First-principles data

Task: estimate the DFT-PBEsol result for rhombohedral GaAu3 [R3].
Answer: crystallographic density Dx 16.15 g/cm3, avg. NN distance rNN 2.672 angstrom, a 9.811 angstrom, c 12.22 angstrom and minimum pair distance r_min around Au sites 2.569 angstrom

Task: estimate the SevenNet-0+D3(BJ) (machine-learned potential) result for rhombohedral PbGaAlBr6 [R3].
Answer: V/N 33 Å3/atom

Task: estimate the DFT-PBEsol result for CF-type Al2CaO4.
Answer: V/N 9 Å3/atom
As measured, Al2CaO4 (P21/c) has a volume of 12.73 Å³/atom (diffraction).

Task: estimate the MACE-MPA-0 (machine-learned potential) result for tetragonal FeScBC [P4/nmm].
Answer: C44 47.54 GPa, νH 0.304, longitudinal sound velocity vl (polycrystalline) 6.573 km/s, transverse sound velocity vt of the polycrystalline aggregate 3.490 km/s and Debye temperature from elastic wave velocities 523.5 K

Q: What does MS2 give for rhombohedral Cd5Se4Te [R3m] ((11-20)-plane biaxial strain: +1%)?
A: The calculated electronic band gap is 0.2 eV.
Experiment gives CdSe0.8Te0.2 (alloy, P63mc) a band gap of 1.56 eV (film, optical absorption).

Q: What does HISS give for rhombohedral Fe2BiScO6 [R3] (magnetic moments reversed on every other (0001) plane)?
A: The calculated direct gap Eg,dir is 3.656 eV and the largest atomic spin magnetic moment is 4.035 μB.

Task: estimate the DFT-PBEsol result for Ru2SiGe [P21].
Answer: V/N 13 Å3/atom

Task: estimate the DFT-HSE06 result for Cs3Rb2CuBiSb [R3m] (at 2 GPa).
Answer: calculated direct gap Eg,dir 2.047 eV and directionally averaged hole effective mass (harmonic mean) 1.006 m₀

Q: What does DFT-PBEsol give for tetragonal Zn4FeZr5 [P4/mmm]?
A: The magnetization M is 0.1 μB/atom.

Q: What does EAM (force field) give for CoPt12Pd3 [P4/mmm]?
A: The lowest Γ-point phonon frequency excluding acoustic modes (imaginary reported as negative) is 42.67 cm-1.

Q: What does DFT-PBEsol give for cubic In7Te [Fm-3m] (uniaxial strain ∥ [111]: +1.6%) (remark: doubtful: the k-mesh, or the interpolation on it, may be too coarse)?
A: The density of states N(E) averaged over approximately EF ± 0.2 eV is 0.385 states/eV per atom, the elastic strain energy is 1.393 meV/atom and the uniaxial stress σ (positive in tension) is 0.991 GPa.

Q: What does MACE-MPA-0 (machine-learned potential) give for rhombohedral In2Cu2Ca2Ba [R-3m] (remark: doubtful: it relaxed to a cell whose proportions differ from the given one's by over 8%)?
A: The ΔEf is -0.2 eV per atom.

Q: What does DFT-HSE06 give for monoclinic Zn6Mg2SeSTe6 [Cm]?
A: The calculated direct gap Eg,dir is 2.223 eV.

Q: What does DFT-PBEsol give for monoclinic Al6NiTi [C2]?
A: The density of states N(E) averaged over approximately EF ± 0.4 eV is 0.416 states/eV per atom.

Task: estimate the DFT-HSE06 result for cubic PdK2H6 [Fm-3m].
Answer: ΔEf -0.3 eV per atom

Task: estimate the DFT-r2SCAN result for monoclinic Al2PtTa4Nb [Pm] (in the NbMo4PtAl2 lattice).
Answer: calculated electronic band gap 0.0 eV